First-principles data

GeSSe, 2D form, biaxial strain ε∥ = -1.5% by HSE06 (remark: doubtful: the k-mesh, or the interpolation on it, may be too coarse) => E_vac − E_VBM 5.84 eV
Rb2ScAgCl6 (space group P4/mmm) by PBEsol => harmonic mean of the directional hole effective masses 0.803 m₀
GaNbO4 (space group P2/m) by PBE+D3(BJ) => volume per atom 12.5 Å³ per atom; vs expt.: GaNbO4 (C2): volume 12.59 Å³/atom (diffraction)
ordered PtS0.5Se1.5 (space group P3m1), +2.4% axial strain in the [11-20] direction by PBE+D3(BJ) (remark: doubtful) => DOS within ~0.2 eV of EF 0.207 states/eV per atom
Sr2CuO3 (space group Immm), -1.5% axial strain in the [010] direction by PBE => volume per atom 14.8 Å³ per atom; vs expt.: unstrained Sr2CuO3 (Immm): volume 14.54 Å³/atom (diffraction)
Ba2InVO6 (space group P4/mmm) by PBEsol => C33 233.8 GPa, C44 78.05 GPa, isotropic Poisson ratio (VRH) 0.256, isotropic aggregate VP 6.131 km s⁻¹, polycrystalline transverse sound velocity 3.511 km s⁻¹, θD from the mean sound velocity 488.9 K
NiAs-type BaO (space group P63/mmc), uniaxial ε_[1-100] = -2.4%, ε⊥ = 0 by vdW-DF => harmonic mean of the directional hole effective masses 0.805 m₀, E(ε) − E(0) 4.309 meV atom⁻¹, uniaxial stress (+ tensile, − compressive) -2.709 GPa
Ba3SrO2Br4 (space group Cm), keeping the Ba3SrO2I4 lattice by HSE06@PBE => computed lowest direct bandgap 4.531 eV
Sr3MgO4 (space group P4/mmm) by HSE03 => computed lowest direct bandgap 4.388 eV
ordered Hg0.5Zn0.5Te (space group P-4m2) by PBE+D3(BJ) => computed lowest direct bandgap 0.221 eV
Mg3Y2In3 (space group P-6m2) by PET-OMat-S (machine-learned potential) => volume per atom 27.8 Å³ per atom
PdWSe4 (space group P2/m) by vdW-DF-cx => volume per atom 21.2 Å³ per atom
YSc2InN4 (space group P2/m) by WC => harmonic mean of the directional hole effective masses 0.401 m₀
MnSe (space group Fm-3m) by PBE (remark: not the ground state) => B0 53 GPa
Ni4NbZrSi4 (space group Cmmm) by MACE-MPA-0 (machine-learned potential) => volume per atom 13.3 Å³ per atom
NiAs-type TiS, +0.5% axial strain in the [0001] direction by LDA => DOS within ~0.2 eV of EF 0.559 states/eV per atom, average electron speed at the Fermi level 2.825 10⁵ m/s, E(ε) − E(0) 0.232 meV atom⁻¹, uniaxial stress (+ tensile, − compressive) 1.343 GPa
Sc2V2NiCu (space group P4/mmm) by PBEsol => ΔEf 0.02 eV atom⁻¹
tetragonal BaTiO3 (space group P4mm), at 8 gigapascals by PBEsol => volume change -4.995 %
ordered W0.75Mo0.25S2 (space group P-6m2), uniaxial ε_[1-100] = +1%, ε⊥ = 0 by optB86b-vdW (remark: doubtful: the k-points may have missed a band edge, or a crossing of bands) => computed electronic band gap 0.83 eV; vs expt.: W0.75Mo0.25S2 (alloy, P63/mmc): band gap 2.27 eV (1 layer, 300 K, scanning tunnelling spectroscopy)
Hg6ZnS7 (space group I-4m2) by MACE-MPA-0 (machine-learned potential) => C44 25.06 GPa
CaAu2Cd (space group Fm-3m), keeping the CaPd2Cd lattice by PET-OMat-S (machine-learned potential) => B0 106 GPa
CoNi4Si10 (space group I4/mmm), -3% axial strain in the [100] direction by GFN1-xTB (tight binding) => volume per atom 15.0 Å³ per atom
Sc2Ge2S5, sheet by PBE => E_vac − E_VBM 6.08 eV
Ba2AlTaO6 (space group P4/mmm) by rSCAN => computed electronic band gap 1.19 eV